DFT results

K1 Pr1 S2 (space group #166) by PBEsol → bulk modulus 41 GPa
Co4 Sc2 Ti1 Zr1 (space group #123) by MACE-MPA-0 (machine-learned potential) → bulk modulus 137 GPa
Co1 Ir2 W1 (space group #40) by r²SCAN → bulk modulus 325 GPa
NiAl (space group R-3m) by EAM (force field) → bulk modulus 150 GPa [expt.: NiAl (Pm-3m): bulk modulus = 158 GPa]